First-principles data

Within DFT-LDA, NbMoSSe3 (P3m1) (+1% biaxial strain in the (0001) plane, other dimensions held) is found to have a calculated band gap of 0.00 eV.
Mg2ZrVS6 (R3, rhombohedral) was studied in DFT (PBE), where its calculated band gap equals 0.00 eV.
lanthanum titanium trioxide (LaTiO3) (P3m1, trigonal) was studied in LAK, where its calculated band gap equals 0.00 eV. Measurements on LaTiO3 (Pnma) find a band gap of 0.2 eV (300 K, optical conductivity).
TlSnF3 (Pm-3m) was studied in r2SCAN meta-GGA, where its calculated band gap equals 0.50 eV.
Hf2WMo3N6 (P3m1, trigonal) (at 4 GPa) was studied in DFT (PBEsol), where its calculated band gap equals 0.00 eV.
PbHfO2S (Pmm2) (at 4 GPa) was studied in HSE06@PBE, where its calculated band gap equals 1.91 eV.
Within HSE06 hybrid DFT, Pb2SnTiO6 (R3m, rhombohedral) is found to have a calculated band gap of 4.05 eV.
Na2CoGeO4 (Pmn21) (spins ferromagnetic) was studied in HSE06 hybrid DFT, where its calculated band gap equals 2.79 eV.